Simulation summary

1. BaTaO3 (No. 221): PBEsol Poisson's ratio (Hill average) 0.283, longitudinal speed of sound in a polycrystal 6.061 km/s, transverse speed of sound in a polycrystal 3.337 km/s, elastic Debye temperature 464.9 K
2. CO2 phase I: optB88-vdW Poisson's ratio (Hill average) 0.321 [measured: Poisson's ratio = 0.26 (80 K)]
3. Cs2TlCrF6 (Fm-3m): PBEsol Poisson's ratio (Hill average) 0.335, longitudinal speed of sound in a polycrystal 3.317 km/s, transverse speed of sound in a polycrystal 1.653 km/s, elastic Debye temperature 207.5 K
4. Rb2MgHgF6 (Fm-3m): PBEsol Poisson's ratio (Hill average) 0.338, longitudinal speed of sound in a polycrystal 4.196 km/s, transverse speed of sound in a polycrystal 2.076 km/s, elastic Debye temperature 276.8 K
5. TiCu4Cd (F-43m), on the lattice of ZrCu4Cd: r2SCAN Poisson's ratio (Hill average) 0.282, longitudinal speed of sound in a polycrystal 4.773 km/s, transverse speed of sound in a polycrystal 2.631 km/s, elastic Debye temperature 359.8 K
6. TaFe3 (Fm-3m): PBEsol Poisson's ratio (Hill average) 0.326, longitudinal speed of sound in a polycrystal 5.575 km/s, transverse speed of sound in a polycrystal 2.833 km/s, elastic Debye temperature 409.4 K
7. Mg4La4CdHg3In4 (No. 215), in the unit cell of Mg4La4Zn3CdIn4: HSE06 Poisson's ratio (Hill average) 0.378, longitudinal speed of sound in a polycrystal 3.328 km/s, transverse speed of sound in a polycrystal 1.474 km/s, elastic Debye temperature 169.2 K
8. BaSrScTiO6 (F-43m): HSE06 Poisson's ratio (Hill average) 0.266, longitudinal speed of sound in a polycrystal 7.228 km/s, transverse speed of sound in a polycrystal 4.084 km/s, elastic Debye temperature 572.9 K
9. rock-salt InN: HSE06 Poisson's ratio (Hill average) 0.256, longitudinal speed of sound in a polycrystal 6.322 km/s, transverse speed of sound in a polycrystal 3.621 km/s, elastic Debye temperature 516.5 K [measured: InN (P63mc): Debye temperature = 660 K (298 K)]
10. ScIr2Al (Fm-3m): r2SCAN Poisson's ratio (Hill average) 0.264, longitudinal speed of sound in a polycrystal 5.427 km/s, transverse speed of sound in a polycrystal 3.076 km/s, elastic Debye temperature 413.3 K
11. Zr3Rh (No. 223), in the unit cell of Nb3Rh: PBEsol Poisson's ratio (Hill average) 0.417, longitudinal speed of sound in a polycrystal 5.543 km/s, transverse speed of sound in a polycrystal 2.096 km/s, elastic Debye temperature 277.4 K [measured: unstrained Zr3Rh (amorphous): Debye temperature = 191 K (calorimetric, liquid quenched)]
12. MnWP2 (No. 194): PBEsol Poisson's ratio (Hill average) 0.232, longitudinal speed of sound in a polycrystal 6.430 km/s, transverse speed of sound in a polycrystal 3.797 km/s, elastic Debye temperature 530.5 K
13. Cs2MnFeC6N6 (No. 225): r2SCAN Poisson's ratio (Hill average) 0.382, longitudinal speed of sound in a polycrystal 4.898 km/s, transverse speed of sound in a polycrystal 2.143 km/s, elastic Debye temperature 274.8 K
14. Mg2GeS4 (No. 227): r2SCAN Poisson's ratio (Hill average) 0.273, longitudinal speed of sound in a polycrystal 6.640 km/s, transverse speed of sound in a polycrystal 3.709 km/s, elastic Debye temperature 456.9 K
15. Rn (Fm-3m), started as fcc: BEEF-vdW Poisson's ratio (Hill average) 0.311
16. Nb4Mn4Ni4Al3Ga (No. 215): r2SCAN Poisson's ratio (Hill average) 0.341, longitudinal speed of sound in a polycrystal 6.247 km/s, transverse speed of sound in a polycrystal 3.071 km/s, elastic Debye temperature 434.8 K
17. LiAg2Cl3 (Cmcm): PBEsol (remark: doubtful: it relaxed to a cell whose proportions differ from the given one's by over 8%) Poisson's ratio (Hill average) 0.421, longitudinal speed of sound in a polycrystal 3.506 km/s, transverse speed of sound in a polycrystal 1.296 km/s, elastic Debye temperature 163.4 K
18. CaSiSe3 (No. 221): GAM Poisson's ratio (Hill average) 0.305, longitudinal speed of sound in a polycrystal 4.379 km/s, transverse speed of sound in a polycrystal 2.319 km/s, elastic Debye temperature 267.2 K
19. Ca6SnSiNF (No. 216): r2SCAN Poisson's ratio (Hill average) 0.168, longitudinal speed of sound in a polycrystal 6.030 km/s, transverse speed of sound in a polycrystal 3.810 km/s, elastic Debye temperature 442.1 K
20. Lu3PbC (Pm-3m), on the lattice of Lu3SnC: r2SCAN Poisson's ratio (Hill average) 0.206, longitudinal speed of sound in a polycrystal 4.117 km/s, transverse speed of sound in a polycrystal 2.506 km/s, elastic Debye temperature 297.4 K
21. La6C2InSb (No. 225): HSE06 Poisson's ratio (Hill average) 0.215, longitudinal speed of sound in a polycrystal 4.460 km/s, transverse speed of sound in a polycrystal 2.688 km/s, elastic Debye temperature 290.2 K
22. Y4Ir7Si6 (No. 229): PBEsol Poisson's ratio (Hill average) 0.247, longitudinal speed of sound in a polycrystal 5.396 km/s, transverse speed of sound in a polycrystal 3.129 km/s, elastic Debye temperature 408.4 K
23. Ag7Cu (Fm-3m): PBEsol Poisson's ratio (Hill average) 0.348, longitudinal speed of sound in a polycrystal 4.094 km/s, transverse speed of sound in a polycrystal 1.979 km/s, elastic Debye temperature 262.6 K
24. BeO (Fm-3m): N12 Poisson's ratio (Hill average) 0.202 [measured: BeO (P63mc): Poisson's ratio = 0.201 (isotropic average of measured elastic constants)]